Computed values

SnGeSSe3, Al_Ge defect in a sheet, 25% Al
functional: HSE06
calculated widest DOS gap near the Fermi level E_F: 0.518 eV
maximum spin magnetic moment on a single atom: 0.117 Bohr magnetons

rhombohedral Ga3Al2N5 [R3m], neutral V_Al defect (site 2 of 2), 40-atom cell
functional: LDA
remark: doubtful: the moment doesn't fit the electron count, so bands are partly filled on this k-mesh
calculated widest DOS gap near the Fermi level E_F: 1.737 eV
calculated energy gap between occupied and unoccupied states: 0.000 eV
measured: Al0.4Ga0.6N (alloy, wurtzite, P63mc): band gap 4.22 eV (film, 295 K, optical transmission)

trigonal lanthanum oxyselenide [P-3m1], Eu_La defect, 1 in 12
functional: r2SCAN
calculated widest DOS gap near the Fermi level E_F: 2.715 eV
calculated energy gap between occupied and unoccupied states: 0.000 eV

monoclinic GeSi2N4 [Cc], neutral V_Si defect (site 1 of 2), 28-atom cell
functional: PBEsol
calculated widest DOS gap near the Fermi level E_F: 2.368 eV
calculated energy gap between occupied and unoccupied states: 0.000 eV

monoclinic lanthanum oxide [C2/m], Ba_La defect, under -4.5% of biaxial strain in the (11-20) plane, 16.7% Ba
functional: WC
calculated widest DOS gap near the Fermi level E_F: 3.448 eV
calculated energy gap between occupied and unoccupied states: 0.000 eV
measured: undoped La2O3 (P-3m1): band gap 5.5 eV (optical edge)

rhombohedral magnesium metagermanate [R32], neutral Ge_Mg defect, 40-atom cell
functional: r2SCAN
calculated widest DOS gap near the Fermi level E_F: 2.389 eV
calculated energy gap between occupied and unoccupied states: 1.284 eV
measured: undoped MgGeO3 (Pbca): optical gap 5.68 eV (polycrystal, 295 K, diffuse reflectance)

rhombohedral Ca2SeTe [R3m]
functional: HSEsol
calculated widest DOS gap near the Fermi level E_F: 3.233 eV
calculated energy gap between occupied and unoccupied states: 3.233 eV

orthorhombic antimony selenoiodide [Pnma], Mg_Sb defect, 12.5% Mg
functional: PBE+D3(BJ)
calculated widest DOS gap near the Fermi level E_F: 1.408 eV
calculated energy gap between occupied and unoccupied states: 0.000 eV
measured: undoped SbSeI (Pnma): band gap 1.66 eV (indirect)

monoclinic HfSn3O8 [P2/m], neutral V_O defect (site 2 of 4), 24-atom cell
functional: PBEsol
calculated widest DOS gap near the Fermi level E_F: 0.748 eV
calculated energy gap between occupied and unoccupied states: 0.748 eV

rhombohedral GeSi3 [R3m], under +1% of biaxial strain in the (0001) plane ({111} on the underlying cubic axes)
functional: HSE03
remark: doubtful: the step to a band edge, which was taken from another method's bands, may not hold here
calculated widest DOS gap near the Fermi level E_F: 1.053 eV
calculated energy gap between occupied and unoccupied states: 1.053 eV

tetragonal PZT 50/50 [P4mm], Bi_Pb defect (site 2 of 2), 1 in 8
functional: PBE
calculated widest DOS gap near the Fermi level E_F: 2.041 eV
calculated energy gap between occupied and unoccupied states: 0.000 eV

hexagonal In2ScAlO6 [P-6m2], neutral In_Al defect, 40-atom cell
functional: HSE03
calculated widest DOS gap near the Fermi level E_F: 3.470 eV
calculated energy gap between occupied and unoccupied states: 3.470 eV

8H-ZnS [P63mc]
functional: PBE0@PBE
calculated widest DOS gap near the Fermi level E_F: 3.933 eV
calculated energy gap between occupied and unoccupied states: 3.933 eV
measured: band gap 3.83 eV (8H)

gallium antimonide
functional: r2SCAN
calculated widest DOS gap near the Fermi level E_F: 0.419 eV
calculated energy gap between occupied and unoccupied states: 0.419 eV
measured: band gap 0.75 eV (zincblende, 300 K)

orthorhombic GaSc3N4 [Pmm2], Si_Ga defect, 1 in 4
functional: rSCAN
calculated widest DOS gap near the Fermi level E_F: 1.603 eV
calculated energy gap between occupied and unoccupied states: 0.000 eV

rhombohedral Mg4SSe3 [R3m]
functional: LDA
calculated widest DOS gap near the Fermi level E_F: 2.571 eV
calculated energy gap between occupied and unoccupied states: 2.571 eV